How well do first-principles methods describe TlBiP2S7 (P21/c)?

Volume. Measurements give 24.09 Å³/atom (273 K, diffraction). Calculations give 25.09 Å³/atom with r2SCAN.